Calculated properties

CuMnSeI in #156 | DFT-HSE06 | theoretical band gap 3.22 eV
hollandite RbCr₄O₈ | PBEsol+DMFT at 600 K, paramagnetic | DMFT mass enhancement 1/Z 5.8 | DMFT Sommerfeld coefficient per mole of formula units 111.1 mJ/(mol K²) | maximum DMFT instantaneous local moment √⟨m_z²⟩ 2.53 μ_B | DMFT long-time local moment along one axis in the paramagnetic state, maximum over sites 2.2 μ_B | PM-state E_gap (DMFT) 0.0 eV
ZrW₈Al in #83 | DFT-PBE | volume 16.5 Å^3/atom
SrScCl5 in P212121 | DFT-r2SCAN | density 2.74 g/cm³ | E_hull (compound itself excluded from the hull) 43 meV per atom | E_coh 4.34 eV atom⁻¹
Tl₂GeTeO₆ in #163, spin-restricted | r²SCAN+rVV10 | modulus of rigidity (G) 28.7 GPa | Young's modulus E 70.1 GPa
ThCoRuB₂ in #15 | DFT-r2SCAN | volume 13.7 Å^3/atom
Zr₄Ag₃Zn₃Al₆ in #155, spin-restricted | DFT-r2SCAN | enthalpy of formation -0.37 eV atom⁻¹
Mn₃SbO₈ in #113 | r²SCAN+U | enthalpy of formation -1.82 eV atom⁻¹
LiHgZr₂Te₄ in #164 | DFT-r2SCAN | volume 29.6 Å^3/atom
V₂CoB₆ in #166 | DFT-PBE | largest atomic magnetic moment 0.82 μ_B | volume magnetization μ_0M 0.00 T | absolute spin polarisation at the Fermi level 0.0 % | energy of the lowest non-ferromagnetic order relative to the ferromagnetic state -8 meV per magnetic atom
LiNiO₂ in #13 | DFT-HSE06 | HSE06 band gap 2.16 eV; vs measured: LiNiO2 (R-3m): band gap = 0.4 eV (powder)
Ag₃VSe₄ in #215 | DFT-PBE | theoretical band gap 0.55 eV
Hf₃Ta₅V₁₆ in #215 | DFT-r2SCAN (remark: the magnetic order is undecided) | total magnetic moment per atom 0.23 μB per atom
Na₃RuO₄ in #13 | DFT-PBE | total magnetic moment per atom 0.00 μB per atom
LaTeI in #62 | r²SCAN+D4 | density 6.15 g/cm³
La₃Pt₃Bi₄ in #220 | r²SCAN+rVV10 | density 11.60 g/cm³ | E_hull (compound itself excluded from the hull) 7 meV per atom | E_coh 5.15 eV atom⁻¹ | DOS(E_F) 0.76 per eV per atom
tetragonal Mn₃Ge | DFT-r2SCAN | largest atomic magnetic moment 3.72 μ_B | volume magnetization μ_0M 0.60 T | absolute spin polarisation at the Fermi level 65 % | energy of the lowest non-ferromagnetic order relative to the ferromagnetic state -139.9 meV per magnetic atom; vs measured: ordered moment = 3.3 μB (D0_22, for Mn, 298 K, composition Mn3.4Ge, site I, alternative solution), saturation magnetisation = 0.09 T (D0_22, 298 K)
GdHg₆In in #194 | DFT-r2SCAN | enthalpy of formation -0.16 eV atom⁻¹
AcCuOS in #129 | r²SCANh | theoretical band gap 2.72 eV
BaAgTeCl in #129 | r²SCAN+rVV10 | total magnetic moment per atom 0.00 μB per atom
Na₄CuO₄ in #2 | DFT-r2SCAN | volume 13.4 Å^3/atom
BiCuGa2Te2 in I-4m2 | DFT-HSE06 | theoretical band gap 0.00 eV
CoBeB in #31 | DFT-PBEsol | total magnetic moment per atom 0.00 μB per atom
Cs₂Na₂HfTe₄ in #21 | r²SCAN+rVV10 | enthalpy of formation -1.16 eV atom⁻¹